{"formula": "Pd5Si2", "sg": "#15", "xc": "r2SCAN", "minimum distance from Si to its nearest neighbors [angstrom]": 2.364, "longest Si bond length in the first coordination shell [angstrom]": 2.705}
{"formula": "Sc4Ru3Pd", "sg": "Cmmm", "xc": "r2SCAN", "cell parameter a [angstrom]": 6.440, "cell parameter along the b axis [angstrom]": 12.86, "lattice constant c [angstrom]": 3.225, "volumetric mass density [g cm⁻³]": 7.331, "avg. NN distance rNN [angstrom]": 2.763}
{"formula": "Zr5FeZn4", "sg": "#123", "xc": "LDA", "M_orb for the most magnetic atomic species [μB]": 0.026, "Hill-averaged Poisson ratio": 0.413, "longitudinal wave speed cL in a polycrystal [km s⁻¹]": 4.681, "shear sound speed (polycrystalline) [km s⁻¹]": 1.806, "elastic-constant Debye temperature TD [K]": 237.9}
{"formula": "magnesium molybdate", "sg": "#15", "xc": "HISS", "calculated Eg [eV]": 4.87, "measured": "MgMoO4 (C2/m): band gap 4.97 eV (single crystal, optical absorption edge)"}
{"formula": "Ni2Pt7", "sg": "Fmmm", "xc": "EAM (force field)", "B0 [GPa]": 262}
{"formula": "Pb2YSbO6", "sg": "#225", "case": "lattice parameters set to Ba2YSbO6 values", "xc": "G0W0+BSE", "median optical transition energy E_med [eV]": 4.774}
{"formula": "Cu4AgGa", "sg": "Cmmm", "case": "on the lattice of Au4AgGa", "xc": "GAM", "D(E) averaged from about 0.2 eV below to about 0.2 eV above EF [states/eV per atom]": 0.360}
{"formula": "dolomite (CaMgC2O6)", "xc": "TASK", "calculated Eg [eV]": 6.75}
{"formula": "Fe4Pt3Ag2", "sg": "#12", "xc": "SevenNet-0 (machine-learned potential)", "lowest optical phonon frequency at Γ (imaginary shown as negative) [cm⁻¹]": 40.41}
{"formula": "HfPd7", "sg": "#225", "case": "3 GPa", "xc": "LDA", "D(E) averaged from about 0.2 eV below to about 0.2 eV above EF [states/eV per atom]": 0.837}
{"formula": "YSc2Ga2N5", "sg": "#139", "xc": "PET-OMat-S (machine-learned potential)", "lowest optical phonon frequency at Γ (imaginary shown as negative) [cm⁻¹]": -163.5}
{"formula": "NaZnPbSb", "sg": "#216", "xc": "HSE06", "calculated Eg [eV]": 0.00}
{"formula": "FePt2Ni", "sg": "#47", "xc": "MS-B86bl", "mean atomic volume [Å³/atom]": 13.3}
{"formula": "MgBe3Se4", "sg": "P-43m", "case": "+3% biaxial strain in the (001) plane, other dimensions held", "xc": "TASK", "average electron effective mass [m_e]": 0.42}
{"formula": "cubic thallium bromide", "sg": "#221", "xc": "WC", "average electron effective mass [m_e]": 0.20, "measured": "electron mass 0.5 m_e (cubic, polaron)"}
{"formula": "Cr3Rh4", "sg": "#139", "xc": "LAK", "calculated Eg [eV]": 0.00}
{"formula": "cubic perovskite SrNbO3", "sg": "#221", "case": "15 GPa", "xc": "r2SCAN", "cell parameter a [angstrom]": 3.947, "volumetric mass density [g cm⁻³]": 6.170, "avg. NN distance rNN [angstrom]": 2.137, "minimum distance from O to its nearest neighbors [angstrom]": 1.974, "longest O bond length in the first coordination shell [angstrom]": 1.974, "ΔV/V0 [%]": -6.606, "measured": "SrNbO3 (cubic perovskite, Pm-3m) at ambient pressure: a = 4.023 Å"}
{"formula": "Co5CuTi6", "sg": "Cmmm", "case": "-2% biaxial strain in the (100) plane", "xc": "PBEsol", "remark": "doubtful", "total magnetic moment per atom [μB per atom]": 0.18}
{"formula": "Ca4Se3", "sg": "R-3m", "case": "+1.5% biaxial strain in the (11-20) plane, other dimensions held", "xc": "PBEsol", "D(E) averaged from about 0.2 eV below to about 0.2 eV above EF [states/eV per atom]": 0.227, "E_strain [meV/atom]": 3.585, "mean in-plane stress (negative in compression) [GPa]": 1.370}
{"formula": "Ba2OsAs2", "sg": "#139", "xc": "EV93", "D(E) averaged from about 0.2 eV below to about 0.2 eV above EF [states/eV per atom]": 0.443, "spin polarization around the Fermi energy [%]": -44.59, "highest spin magnetic moment among all atomic sites [μB]": 0.363}
{"formula": "Mn2MoN", "sg": "R3m", "xc": "r2SCAN", "D(E) averaged from about 0.2 eV below to about 0.2 eV above EF [states/eV per atom]": 0.766, "average Fermi velocity [10⁵ m/s]": 2.655, "spin polarization around the Fermi energy [%]": -15.59, "highest spin magnetic moment among all atomic sites [μB]": 2.719}
{"formula": "ScIrRh2", "sg": "#123", "xc": "HSE06", "calculated Eg [eV]": 0.00}
{"formula": "W5V2", "sg": "I4/mmm", "case": "on the lattice of Nb5V2", "xc": "PBEsol", "D(E) averaged from about 0.2 eV below to about 0.2 eV above EF [states/eV per atom]": 0.562}
{"formula": "Cu2GaAlS4", "sg": "#82", "case": "-3% uniaxial strain parallel to [110]", "xc": "PBEsol", "calculated Eg^dir [eV]": 1.326}
{"formula": "HfVSe2Te2", "sg": "#8", "xc": "r2SCAN+rVV10", "total magnetic moment per atom [μB per atom]": 0.22}
{"formula": "IrGe4", "sg": "#152", "case": "-1% uniaxial strain parallel to [11-20]", "xc": "PBEsol", "mean atomic volume [Å³/atom]": 17.2}
{"formula": "UAl3", "sg": "Pm-3m", "case": "+2.25% uniaxial strain along [001], other dimensions held", "xc": "r2SCAN", "remark": "not the ground state; doubtful", "lowest optical phonon frequency at Γ (imaginary shown as negative) [cm⁻¹]": 154.2}
{"formula": "Ti3NbSe8", "sg": "#164", "xc": "BEEF-vdW", "D(E) averaged from about 0.4 eV below to about 0.4 eV above EF [states/eV per atom]": 0.437}
{"formula": "C11H17NO3", "sg": "#1", "xc": "evGW@r2SCAN", "calculated Eg [eV]": 8.56}
{"formula": "YScTl2Se4", "sg": "#2", "case": "ordered P-1 structure", "xc": "HSE06", "calculated Eg [eV]": 1.41}
{"formula": "HfZr2S3Te3", "sg": "#8", "xc": "r2SCAN+D3(BJ)", "mean atomic volume [Å³/atom]": 26.9}
{"formula": "Y5HfZn6", "sg": "#71", "xc": "PET-MAD-S 1.6 (machine-learned potential)", "heat of formation [eV/atom]": -0.34}